According to PET-OMat-S (machine-learned potential), Ca2Sb2O7 in C2/m has a bulk modulus B_0 of 80 GPa. Measurements on Ca2Sb2O7 (Imma) find a bulk modulus of 154.6 GPa (295 K, high-pressure X-ray diffraction to 9.23 GPa).